Computed values

BaPtSn2Si (I4mm) | PET-OMat-S (machine-learned potential) | formation energy per atom -0.63 eV per atom
Ir₂InGe (P4/mmm, tetragonal) | AM05 | formation energy per atom -0.14 eV per atom
Y3Sc2InN6 (C2/m), +1.2% uniaxial strain along [010] | PBEsol (remark: without LO-TO splitting) | ω_max(Γ) 594 cm^-1
In₂GaAsSb₂ (P3m1, trigonal), (0001) in-plane biaxial strain of -1.5% | PBEsol (remark: without LO-TO splitting) | ω_max(Γ) 217 cm^-1
Ag₂Te₂Se (C2/m, monoclinic), shear strain of +2.4% between the [100] and [010] directions | HSE06 (remark: without LO-TO splitting) | ω_max(Γ) 201 cm^-1
In3GaAsSb3 (R3m) | PET-MAD-S 1.6 (machine-learned potential) | C44 20.62 GPa | VRH Poisson's ratio 0.288 | empirically estimated Vickers hardness 3.474 GPa | aggregate compressional wave velocity V_P 3.719 km s⁻¹ | transverse sound velocity v_t of the polycrystalline aggregate 2.031 km s⁻¹ | θ_D from the mean sound velocity 212.9 K
HfTaCd (P4/nmm), on the lattice of HfTaAg | vdW-DF3-opt1 | mean density of states in a window of roughly ±0.2 eV centred on E_F 0.699 states/eV per atom
In₃Al₂Sb₂As₃ (R3m, rhombohedral), uniaxial strain ε = +2% along [11̄00] | PBEsol (remark: without LO-TO splitting) | ω_max(Γ) 351 cm^-1
GdAgGa2Al (I-4m2) | PBEsol | magnetic moment per atom 1.41 μ_B/atom
Nb3MoCN2 (Imm2) | PBEsol+DMFT | largest local d moment surviving at long times in the paramagnet 0.088 μB | maximum instantaneous local moment of a d shell 1.733 μB | quasiparticle mass enhancement 1.101
Pb5S2Se2Te (R3m), +2% uniaxial strain along [0001] | HISS | minimum optical phonon frequency ω_min at the Γ point (imaginary modes negative) 21.22 cm^-1
BaYPd₂Al₄ (Amm2, orthorhombic) | PET-OMAD-S (machine-learned potential) (remark: without LO-TO splitting) | ω_max(Γ) 334 cm^-1
ZrW2MoSi8 (Pmmm) | PBEsol (remark: without LO-TO splitting) | ω_max(Γ) 421 cm^-1
ZrRhPdCu (Pmmm) | HSE06 | mean density of states in a window of roughly ±0.2 eV centred on E_F 0.168 states/eV per atom | mean carrier speed at the Fermi energy 4.801 10⁵ m/s
BiGaO₃ (Cm, monoclinic) | AM05 | electron band mass 0.37 mₑ
BaCa3O4 (P63/mmc) | rigid-ion Morse (force field) | K_0 85 GPa
Ga₂AlN₃ (Imm2, orthorhombic), (001) in-plane biaxial strain of +1% | PBEsol | atomic volume 11.2 Å³ per atom
Ta2W2Mo (I4mm), +2% uniaxial strain along [100] | r2SCAN | c 16.01 Å | density 16.43 g cm⁻³ | mean distance to the closest neighbouring atom 2.764 Å | shortest bond length from W to its first coordination sphere 2.733 Å | longest center-to-vertex distance in the W coordination polyhedron 3.270 Å | avg. transverse strain ε_T -0.559 %
HfIrCo₄ (F4̄3m, cubic) | TM (remark: doubtful: it includes the strain energy of another functional's geometry) | formation energy per atom -0.29 eV per atom
B2 RuAl, (110) in-plane biaxial strain of +1% | HSE06 | mean density of states in a window of roughly ±0.2 eV centred on E_F 0.641 states/eV per atom | mean carrier speed at the Fermi energy 6.602 10⁵ m/s
CsNO₂ (Imm2, orthorhombic) | vdW-DF3-opt2 | computed energy gap 2.41 eV
Ag₄TiTeS₃ (Cm, monoclinic) | PET-OMat-S (machine-learned potential) | atomic volume 24.3 Å³ per atom
ZnSe (P4₂/mnm, tetragonal) | Stillinger-Weber (force field) | atomic volume 25.2 Å³ per atom; vs experimental value: ZnSe (F-43m): volume 22.55 Å³/atom (diffraction)
CaCu (Cmcm), on the lattice of CaAu | HSE06 | minimum optical phonon frequency ω_min at the Γ point (imaginary modes negative) 103.5 cm^-1
K₂HfH₆ (P6̄2m, hexagonal), (0001) in-plane biaxial strain of +1% | r2SCAN | static dielectric constant ε_0 7.0
Sc₃Co₆CdIn₂ (C2/m, monoclinic) | rev-vdW-DF2 | mean density of states in a window of roughly ±0.4 eV centred on E_F 0.857 states/eV per atom
rhombohedral graphite (C) (R-3m), -2% uniaxial strain along [11-20] | r²SCAN+rVV10 | atomic volume 8.6 Å³ per atom; vs experimental value: unstrained C (R-3m): volume 8.74 Å³/atom (diffraction)
AgCu2I4 (P-42m) | GFN1-xTB (tight binding) | mean density of states in a window of roughly ±0.2 eV centred on E_F 1.194 states/eV per atom | G_H 8.66 GPa | Young's modulus E in the Hill approximation 22.88 GPa | C11 31.22 GPa | C12 19.20 GPa | C13 16.89 GPa
BaSr₂S₃ (Immm, orthorhombic) | PBEsol | formation energy per atom -1.99 eV per atom
Mg2LaZn2 (I4/mmm), -2% biaxial strain in the (110) plane | SevenNet-l3i5 (machine-learned potential) | energy relative to the unstrained structure 4.515 meV/atom | mean biaxial stress (tension positive) -1.585 GPa
WRuNi₂ (I4/mmm, tetragonal) | MACE-MPA-0 (machine-learned potential) | C44 158.1 GPa | VRH Poisson's ratio 0.333 | aggregate compressional wave velocity V_P 5.686 km s⁻¹ | transverse sound velocity v_t of the polycrystalline aggregate 2.843 km s⁻¹ | θ_D from the mean sound velocity 406.6 K
La2PtCu (Amm2) | MACE-MPA-0 (machine-learned potential) | G_H 15.53 GPa | Young's modulus E in the Hill approximation 42.69 GPa | VRH Poisson's ratio 0.375 | aggregate compressional wave velocity V_P 2.976 km s⁻¹ | transverse sound velocity v_t of the polycrystalline aggregate 1.333 km s⁻¹ | θ_D from the mean sound velocity 152.1 K